HSE06+D3 predicts that MgTe (magnesium telluride) in R3̄m, No. 166 (uniaxial [112̄0] strain of +2%) has a unit cell dimension c of 21.37 Å, a calculated density of 3.810 g/cm3, an average nearest-neighbour interatomic distance of 2.779 Å, a shortest Te–neighbor distance in the first coordination shell of 2.779 Å, a distance from Te to its farthest first-shell neighbor of 2.879 Å and an average lateral strain of -0.706 %. Measurements on unstrained MgTe (wurtzite, P63mc) find a density of 3.85 g/cm³. hybrid DFT (HSE06) predicts that ordered Cd₀.₇₅Zn₀.₂₅O in P4̄3m, No. 215 has a calculated bandgap of 1.22 eV. Measurements on Cd0.75Zn0.25O (alloy, Fm-3m) find an optical gap of 2.8 eV. PET-OMAD-S (machine-learned potential) predicts that TiNbVW in F4̄3m, No. 216 ((001) biaxial strain, ε = +1.5%) has a lowest q = 0 optical phonon frequency ν_opt (minus sign if imaginary) of 144.3 1/cm. rSCAN predicts that hcp cadmium in P6₃/mmc, No. 194 has a density of electronic states g(E) within roughly 0.2 eV on either side of the Fermi level of 0.270 states/eV per atom. DFT (LDA) predicts that Pd₂AuCu₃ in P4/mmm, No. 123 (remark: without LO-TO splitting) has a highest phonon wavenumber at q = 0 (without LO–TO splitting) of 230 1/cm. optB88-vdW gives Sr₂Pd₂Ag in Immm, No. 71 (shear strain of +2.25% between the [010] and [100] directions) a density of electronic states g(E) within roughly 0.2 eV on either side of the Fermi level of 0.333 states/eV per atom. AM05 gives Ta₄FeCo in I422, No. 97 a density of electronic states g(E) within roughly 0.2 eV on either side of the Fermi level of 0.997 states/eV per atom. DFT-PBEsol gives Mg₂CdZnS₄ in Cm, No. 8 a lowest q = 0 optical phonon frequency ν_opt (minus sign if imaginary) of 52.06 1/cm, a mean electronic dielectric constant ε_∞ of 5.053 and a long-wavelength refractive index n_∞ averaged over polarisation directions of 2.248. DFT-PBEsol gives Ba₂MgS₂BrCl in I4mm, No. 107 a mean electronic dielectric constant ε_∞ of 4.302, a long-wavelength refractive index n_∞ averaged over polarisation directions of 2.074 and a birefringence n_∥ − n_⊥ relative to the optic axis of -0.049. PET-OMat-S (machine-learned potential) gives HfRh2Al in Fm-3m a lowest q = 0 optical phonon frequency ν_opt (minus sign if imaginary) of 127.6 1/cm. DFT (r2SCAN) gives Sc₂AlN₃ in Immm, No. 71 (at a pressure of 2 GPa) a calculated bandgap of 0.86 eV. DFT-PBEsol predicts that CuCoS₂ in P2₁/m, No. 11 has a V/N of 15.5 A^3/atom. DFT (r2SCAN) gives KNa2TlBrCl3 in Pm (+1.5% biaxial strain in the (001) plane) a V/N of 28.4 A^3/atom. DFT (r2SCAN) predicts that AgPdZn₂ in P4/mmm, No. 123 has a formation energy from the elements of -0.30 eV/atom. DFT (r2SCAN) predicts that alpha-tin (uniaxial [001] strain of -0.8%) has a density of electronic states g(E) within roughly 0.2 eV on either side of the Fermi level of 0.030 states/eV per atom, an E_strain of 0.330 meV/atom and a uniaxial stress (tension positive) of -0.373 GPa. AM05 gives AgInSn₂ in P4/mmm, No. 123 (shear strain of +6.75% between the [100] and [001] directions) a density of electronic states g(E) within roughly 0.2 eV on either side of the Fermi level of 0.373 states/eV per atom, a Fermi-surface average of v_F of 9.534 10⁵ m/s and a τ of 0.894 GPa. HISS gives SrY₂F₈ in C2/m, No. 12 (uniaxial [001] strain of -0.5%) a calculated direct gap E_g,dir of 10.62 eV. DFT (r2SCAN) predicts that Zr₄InSnN₂ in P6̄m2, No. 187 has a density of electronic states g(E) within roughly 0.2 eV on either side of the Fermi level of 0.439 states/eV per atom. DFT-PBEsol gives ordered In₀.₆Ga₀.₄Sb in R3m, No. 160 a bulk modulus K of 45 GPa. DFT-PBEsol gives Cd₂GeS₄ in I4̄, No. 82 a formation energy from the elements of -0.52 eV/atom. DFT (LDA) gives Cs₂SnHgBr₆ in R3̄, No. 148 a formation energy from the elements of -1.44 eV/atom. PET-OMAD-S (machine-learned potential) predicts that InAl₇N₅AsP₂ in Pm, No. 6 (ε = +2% along [010], all other strain components zero) has a lowest q = 0 optical phonon frequency ν_opt (minus sign if imaginary) of 61.80 1/cm. evGW0@r2SCAN gives LiCaAs in P4/nmm a calculated direct gap E_g,dir of 2.092 eV. r2SCAN+rVV10 predicts that FePd₂Cu in P4/mmm, No. 123 (uniaxial [001] strain of -0.75%) has a V/N of 13.3 A^3/atom.